Calculated properties

Formula & Space group & System & Method & Remark & Result & expt. \\
\hline
RuRhPt2 & P4/mmm, tetragonal & - & DFT (r2SCAN) & - & calculated band gap 0.00 eV & - \\
Mo2PtRh & P4/mmm, tetragonal & - & DFT (PBEsol) & - & energy of formation -0.28 eV/atom & - \\
MgIr2Sn2 & P-3m1, trigonal & under biaxial strain of -0.75% in the (11-20) plane & DFT (PBEsol) & - & density of states within about 0.2 eV of the Fermi level 0.405 states/eV per atom; energy relative to the unstrained cell 1.649 meV/atom; mean in-plane stress, positive in tension -1.885 GPa & - \\
C2H3AgClN & P21/m & - & DD-RSH-CAM & - & calculated smallest direct gap 6.216 eV & - \\
ZrNH & F-43m, cubic & - & SCAN & - & calculated band gap 2.15 eV & - \\
CoSi2 & I4/mcm & - & DFT (PBEsol) & - & volume 11.8 Å³/atom & CoSi2 (Fm-3m): volume = 12.87 Å³/atom (diffraction) \\
famatinite (Cu3SbS4) & - & - & DFT (r2SCAN) & doubtful & lattice thermal conductivity along the c axis at 300 K 5.746 W/(m K) & thermal conductivity = 3.96 W/(m K) (polycrystal, 300 K) \\
Nb3AsP2 & Fdd2 & - & PBEsol+DMFT & - & largest lasting moment of a d shell in the paramagnet 0.000 μB; largest instantaneous moment of a d shell 1.722 μB & - \\
CaTlO6Cl & P312, trigonal & - & hybrid DFT (HSE06) & - & calculated smallest direct gap 2.644 eV & - \\
KLiTe & Pnma, orthorhombic & - & DFT (r2SCAN) & - & mean electron mass 0.26 m_e & - \\
InSeF & P6_3mc, hexagonal & - & DFT (r2SCAN) & - & lowest optical phonon at the zone centre (negative if imaginary) 38.83 cm⁻¹ & - \\
K2BaTa2O7 & I4/mmm, tetragonal & P = 4 GPa & TPSSh & - & calculated band gap 3.04 eV & - \\